Calculated properties

crystal	space group	experiment	functional	remark	mean atomic volume [Å³/atom]
vacancy-ordered double perovskite PdRb2Cl6	-	volume 27.69 Å³/atom (diffraction)	PBEsol	-	26.6
AlB3SbAs3	R3m, no. 160	-	PBEsol	-	17.0
zinc blende GaP	F-43m, no. 216	volume 20.24 Å³/atom (diffraction)	PBE	-	20.8
GaIn3Sb4	Cm, no. 8	-	PBE	-	34.9
cubic Heusler Mn3Ge	Fm-3m, no. 225	-	MACE-MPA-0 (machine-learned potential)	-	12.0
TiZrSrBaO6	Pmmm, no. 47	-	PBE	-	13.7
WGeSi	I4mm, no. 107	-	PET-OMat-S (machine-learned potential)	-	14.5
RuCoGeSi	P21	-	SevenNet-l3i5 (machine-learned potential)	-	13.0
ZnCd2MgO4	Amm2, no. 38	-	MACE-MPA-0 (machine-learned potential)	-	15.3
AlGa3P4	Amm2, no. 38	-	LDA	-	19.8
RuZrSr2O6	C2/m, no. 12	-	LDA	doubtful	12.3
Zn2Hg2CdTe5	Imm2, no. 44	-	PBEsol	-	31.7